Formula; Symmetry; System; experiment; Theory; Remark; Result
ordered SrIrZn1.5Cd0.5; Pm, No. 6; -; -; DFT-HSE06; -; "density of states within about 0.4 eV of the Fermi energy 0.410 states/eV per atom; energy relative to the composition-weighted average of SrIrZn2 and SrIrCd2 in their R3m forms 28.01 meV atom⁻¹"
Ti3TaNb2W3Al3; Imm2, No. 44; (001) in-plane biaxial strain of +1%; -; DFT-PBEsol; -; V/N 16.2 Å³ per atom
In; Cmcm; -; In (I4/mmm): volume 25.49 Å³/atom (diffraction); AM05; -; V/N 25.8 Å³ per atom
ordered Li0.25Na0.75I; I-42m, No. 121; -; -; MS-B86bl; -; electron effective mass m* 0.38 m₀
CsZnInBr2Cl4; C2, No. 5; -; -; PET-OMAD-S (machine-learned potential); -; bulk modulus K 17 GPa
hafnium gallium carbide Hf2GaC; R-3m, No. 166; +1.5% strain applied along the [11-20] axis; -; DFT-r2SCAN; -; V/N 16.3 Å³ per atom
strontium cadmium sulfide Sr4CdS5; I4/mmm, No. 139; -; -; DFT-r2SCAN; -; direction-averaged hole mass mh (harmonic mean) 0.703 m₀
P2S3; P-1, No. 2; -; -; rVV10; doubtful; electron effective mass m* 0.99 m₀
ordered Mg0.5Zn0.5O; P-6m2, No. 187; +3% biaxial strain in (10-10), no Poisson relaxation; Mg0.5Zn0.5O (alloy, P63mc): band gap 4.5 eV (film); DFT (LDA); -; calculated lowest direct bandgap 1.813 eV
Ag-Cu-Sn compound AgCuSn2; P4/mmm, No. 123; -; -; DFT-PBEsol; -; V/N 19.5 Å³ per atom
yttrium bismuth oxide Y3BiO; Pm-3m, No. 221; -; -; DFT-HSE06; -; V/N 22.0 Å³ per atom
vanadium niobium carbide VNbC2; Pmm2, No. 25; -; -; MS-PBEl; -; formation energy from the elements -0.06 eV per atom